First-principles data

orthorhombic TaMoPt2 (#65) / DFT-PBEsol / cell volume per atom 15.4 Å³/atom
rhombohedral AuCuF6 (#148), +4.5% shear strain between [0001] and [11-20] / PBEsol+DMFT / largest screened d-shell local moment in the paramagnetic phase 0.360 μB / max. instantaneous d moment 0.983 μB
rhombohedral LaIn4AgS8 (#160) / DFT-r2SCAN / E_form -0.98 eV atom⁻¹
tetragonal SnFCl (#129) / mBEEF / cell volume per atom 20.6 Å³/atom [observed: SnFCl (Pnma): volume = 22.59 Å³/atom (diffraction)]
tetragonal Y4Au3Zn (#123) / vdW-DF3-opt1 / cell volume per atom 22.3 Å³/atom
Zn2SeCl2 (P-3m1) / r²SCAN+D3(BJ) / cell volume per atom 20.2 Å³/atom
hexagonal HfAgNiAl (#186), on the lattice of HfPdNiAl / AM05 / calculated band gap 0.00 eV
antiperovskite Sr3SnO, +1.6% uniaxial strain along [001] / DFT-PBEsol / total energy per atom referenced to zero strain 1.743 meV per atom / axial stress under uniaxial loading (tensile positive) 1.302 GPa
monoclinic SnWMoS6 (#8) / optB88-vdW / cell volume per atom 20.1 Å³/atom
trigonal BaCa2Bi2 (#164) / PET-OMAD-S (machine-learned potential) / stiffness matrix element C44 22.06 GPa / largest normal-mode wavenumber at the simulation cell's Brillouin-zone center 169.0 cm^-1 / ν_VRH 0.269 / longitudinal sound speed in the polycrystalline material 2.962 km/s / transverse wave speed cT in a polycrystalline solid 1.667 km/s / Debye temperature from elastic constants 162.3 K
Pd2CuAl4 (P4/mmm) / DFT-r2SCAN / cell length a 4.201 Å / c-axis length 5.992 Å / mass density 6.035 g cm⁻³ / average nearest-neighbor distance ⟨dNN⟩ 2.567 Å
cubic VFeCoSn (#216) / DFT (LDA) / cell volume per atom 12.6 Å³/atom
SnPb5S2Te4 (Cm) / LAK (remark: doubtful: it includes the strain energy of another functional's geometry) / E_form -0.48 eV atom⁻¹
monoclinic ZrSiC2 (#8) / DFT-HSE06 / calculated band gap 0.92 eV
monoclinic W4Nb3Mo (#8) / DFT-r2SCAN (remark: without LO-TO splitting) / highest phonon wavenumber at q = 0 (without LO–TO splitting) 281 cm^-1
orthorhombic Ba2PdCu (#38) / DFT-r2SCAN / transverse wave speed cT in a polycrystalline solid 1.465 km/s / Debye temperature from elastic constants 153.8 K
hexagonal BaAlInO4 (#173) / DFT (LDA) / mean high-frequency relative permittivity 3.440 / n∞ (orientational average) 1.855 / signed birefringence (nε − nω) -0.054
fluorite-type cobalt disilicide / DFT (LDA) (remark: without LO-TO splitting) / highest phonon wavenumber at q = 0 (without LO–TO splitting) 348 cm^-1
monoclinic Ge4Si3C (#6), -1.2% biaxial strain in the (100) plane / PET-OMat-S (machine-learned potential) / cell volume per atom 18.7 Å³/atom
trigonal Ga2Al4N5P (#156), +1.5% biaxial strain in the (11-20) plane / HSEsol+SOC / cell volume per atom 12.1 Å³/atom
tetragonal WTa2Pt (#123) / DFT-PBEsol / softest optical mode frequency at q = 0 (negative if unstable) 45.89 cm^-1
orthorhombic Y2Ir2Cu (#71) / DFT-PBEsol / cell volume per atom 19.0 Å³/atom
L12 TiAl3 (Pm-3m) / SCAN / density of electronic states g(E) within roughly 0.2 eV on either side of the Fermi level 0.561 states/eV per atom / average band velocity magnitude at EF 5.258 10⁵ m/s
orthorhombic TlIn4I2Br3 (#44) / DFT-r2SCAN / mean high-frequency relative permittivity 6.023 / n∞ (orientational average) 2.454